Calculated properties

Task: estimate the PBEsol result for AlMnCu₂ Heusler alloy (space group Fm-3m, No. 225).
Answer: cell volume per atom 12 A^3/atom
As measured, it has a volume of 13.17 Å³/atom (diffraction).

Task: estimate the r²SCAN+rVV10 result for InCu₃I₆ (space group P-31m, No. 162).
Answer: cell volume per atom 32 A^3/atom

Q: What does r²SCAN+rVV10 give for IrPS (space group Pca2₁, No. 29)?
A: The ΔHf is -0.9 eV atom⁻¹.

Task: estimate the rev-vdW-DF2 result for TiCl3 (space group P-1).
Answer: ΔHf -1.8 eV atom⁻¹
As measured, TiCl3 (phase not stated) has a formation enthalpy of -172.3 kcal/mol (298 K, reduction equilibria).

Q: What does HSE06 give for PtRb₂Br₄ (space group P4/mmm, No. 123)?
A: The calculated band gap is 2.9 eV.

Task: estimate the r²SCAN result for CoCaGe₂ (space group Cmcm, No. 63).
Answer: ΔHf -0.4 eV atom⁻¹

Task: estimate the PBE result for Ti₃O₅ (space group C2/m, No. 12).
Answer: ΔHf -3.0 eV atom⁻¹
When it is measured, the formation enthalpy is -3.1862 eV/atom (298 K).

Task: estimate the diffusion Monte Carlo on cohesion (with LDA's fixed nodes, against r²SCAN) result for NaClF₂ (space group C2/m, No. 12).
Answer: DMC correction to the cohesive energy -0.10 eV atom⁻¹

Q: What does r²SCAN give for ZrCu₃AgTe₄ (space group P-43m, No. 215)?
A: The ΔHf is -0.4 eV atom⁻¹.

Task: estimate the PBEsol result for Pt₂KO₄ (space group I4₁/a, No. 88).
Answer: net spin moment 0.0 Bohr magnetons per atom

Task: estimate the r²SCAN result for ZrGeSi (space group Fdd2, No. 43) (spin-unpolarized).
Answer: cell volume per atom 17 A^3/atom

Q: What does r²SCAN+D4 give for Hg₃O₂I (space group P-1, No. 2)?
A: The ρ_calc is 9.21 g cm⁻³ and the formation energy with respect to competing phases is 30 meV/atom.